DFT results

r2SCAN+D3(BJ)-ATM predicts that CsVOBr3Cl [P1] (remark: doubtful) has an electron effective mass m* of 4.02 m_0.

HSE06 gives KGaGeSeS3 [P1] a calculated lowest direct bandgap of 3.463 eV.

HSE06 gives diamond (carbon) (+2.4% uniaxial strain along [111]) a calculated E_gap of 5.30 eV. As measured, unstrained C (diamond, Fd-3m) has a band gap of 5.47 eV (300 K).

PBEsol gives Ta3HfC4 [Pmmm] an electrical resistivity at 300 K of 18.6 μΩ-cm.

GAM gives TiVAl2 [P4/mmm] a calculated E_gap of 0.00 eV.

SevenNet-l3i5 (machine-learned potential) gives MgZnY4Sc2N2 [I4/mmm] a G_Hill of 39.73 GPa, a polycrystalline Young's modulus (Hill) of 101.8 GPa, a maximum zone-centre vibrational frequency of the computational cell of 416.3 cm⁻¹, a ν_VRH of 0.282, a polycrystalline longitudinal sound velocity of 5.433 km s⁻¹ and a transverse acoustic velocity v_T in polycrystalline form of 2.995 km s⁻¹.

PBEsol gives barium diselenide (BaSe2) [I4/mcm] (remark: without LO-TO splitting) a highest optical phonon frequency at Γ of 257 cm⁻¹.

r2SCAN+D3(BJ)-ATM gives Ti3TeO5 [P31m] (remark: doubtful) an electron effective mass m* of 2.38 m_0.

r2SCAN+rVV10 gives Hf3TiSe5Te3 [P3m1] a lattice constant a of 3.773 Å, a cell length c of 25.69 Å, a density of 7.134 g/cm³, a mean NN distance of 2.710 Å, a minimum first-shell coordination distance d_min of Hf of 2.672 Å and a distance from Hf to its farthest first-shell neighbor of 2.850 Å.

r2SCAN predicts that A15 V3Ir [Pm-3n] has a density of 10.65 g/cm³, a mean NN distance of 2.448 Å, a lattice constant a of 4.756 Å and an avg. distance from V to its 14 NNs of 2.764 Å. In the lab, V3Ir (Pm-3n) shows a = 4.788 Å (experimental value quoted from ICSD 104591).

PBEsol0 predicts that KIrS2 [P-3m1] has a calculated E_gap of 3.07 eV.

r2SCAN gives RbKCa2As2 [P4mm] a lattice constant a of 5.134 Å, a cell length c of 7.813 Å, a density of 2.859 g/cm³ and a mean NN distance of 3.109 Å.

r2SCAN+SOC gives LaRuSi [P4/nmm] a volume of 21.6 A^3/atom. Experiment gives it a volume of 20.92 Å³/atom (diffraction).

MACE-MPA-0 (machine-learned potential) predicts that CaLiP [P6_3/mmc] has a volume of 19.3 A^3/atom.

PBEsol gives Rb2H4SeSI2 [Pmm2] an electron effective mass m* of 0.37 m_0.

r2SCAN+rVV10 predicts that HfRh [Cmcm] has a volume of 17.3 A^3/atom. Experiment gives HfRh (Pm-3m) a volume of 16.80 Å³/atom (diffraction).

r2SCAN gives Sr3SnSe4 [Pm-3m] (remark: doubtful: the cell and its end members may not have kept one structure) a mixing energy relative to SnSe and SrSe in the Fm-3m structure of 11.84 meV per atom.

MACE-MPA-0 (machine-learned potential) gives Ta2Pb [I4/mmm] (-3.6% biaxial strain in the (110) plane) a volume of 18.7 A^3/atom.

DD-RSH-CAM predicts that orthorhombic lanthanum scandium oxide [Pnma] (-1.2% uniaxial strain along [010]) has a calculated E_gap of 7.32 eV. Experiment gives unstrained LaScO3 (Pnma) a band gap of 6.0 eV (onset of optical conductivity).

HSE06+BSE predicts that AlB2N3 [P-4m2] (+0.5% biaxial strain in the (001) plane) has an index of refraction at 589 nm (excitons included) of 2.191.

r2SCAN gives KClF [I4/mmm] a lattice constant a of 3.764 Å, a cell length c of 18.48 Å, a density of 2.372 g/cm³, a mean NN distance of 2.369 Å and an avg. distance from K to its 5 NNs of 2.664 Å.

RPA@r2SCAN gives WMoS4 [P-6m2] a formation energy per atom of -1.02 eV per atom.

PBEsol predicts that La4S2TeSeH4 [C2/m] has a calculated E_gap of 1.69 eV.

HSE06 predicts that Be3ZnS2Se2 [R3m] (-4.5% biaxial strain in the (0001) plane) has a calculated lowest direct bandgap of 3.012 eV.